Calculated properties

Formula, Symmetry, Case, Theory, Remark, Calculated bandgap energy [eV], experimental value
orthorhombic Pt4Ti4Ge3Si, #38, -, TASK, -, 1.2, -
orthorhombic AuZnKSe2, #67, -, HSE06, -, 2.3, -
MnP-type WP, Pnma, +1% biaxial strain in the (010) plane, r2SCAN, -, 0.0, "unstrained WP (Pnma): band gap 0 eV (a metal, no gap)"
monoclinic Ti2WMoSi2Ge6, #5, -, r²SCAN+SOC, -, 0.0, -
NaBa4CuC2O10, I-42m, -, DD-RSH-CAM, -, 5.1, -
orthorhombic VLiMgO4, #63, at a pressure of 5 GPa, HSE06, -, 5.0, "VLiMgO4 (Cmcm) at ambient pressure: band gap 3.43 eV (powder, UV-Vis diffuse reflectance)"
tetragonal NiPt2Fe, #123, under uniaxial strain of -2.25% in the [001] direction, HSE06, -, 0.0, -
akimotoite (MgSiO3), R-3, "+1.5% uniaxial strain along [1-100], other dimensions held", rev-vdW-DF2, -, 5.9, "unstrained MgSiO3 (enstatite, Pbca): band gap 8.8 eV (300 K, normal-incidence specular reflectance)"
monoclinic Ag2BaSiSe2Te2, #5, -, PBEsol, doubtful: the gap is so narrow that the bands may be crossed or inverted, 0.1, -
orthorhombic TiLi2K2Te4, #21, -, RS-DDH+SOC, -, 2.3, -
tetragonal Au5SiP, #123, -, HSE06, -, 0.0, -
MgZnCd2TeSe3, Cm, -, r2SCAN, -, 1.2, -
tetragonal PbCdAg2Te4, #121, -, HSE03, -, 0.0, -
orthorhombic ordered SnS1.5Se0.5, #46, "(001) biaxial strain, ε∥ = -3%, ε⊥ = 0", HSE06, -, 1.3, -
rhombohedral ZnCdMgO3, #160, -, HSEsol, -, 2.0, -
LaZrNi4Ga2, P-6m2, -, HSE06, -, 0.0, -
TiHfZr2, P4/mmm, on the lattice of ScHfZr2, HISS+SOC, -, 0.0, -
chalcopyrite magnesium silicon arsenide, -, -, r2SCAN, -, 1.5, band gap 1.83 eV
cubic PbOsNbLi, #216, constrained to the LiNbOsSn lattice, SCAN, -, 0.7, -
trigonal ZrSc2Ba3O9, #164, (11-20) in-plane biaxial strain of +4.5%, HSE06, -, 0.0, -
trigonal VZr5C6, #164, -, HSE06, -, 0.0, -
hexagonal Rh2Cr, #194, (11-20) in-plane biaxial strain of +1%, SCAN+rVV10, -, 0.0, -
TiGa2Al, I-4m2, on the lattice of ZrGa2Al, HSE03+SOC, -, 0.0, -
tetragonal Zn4Pt2Ba, #139, -, LDA, -, 0.0, -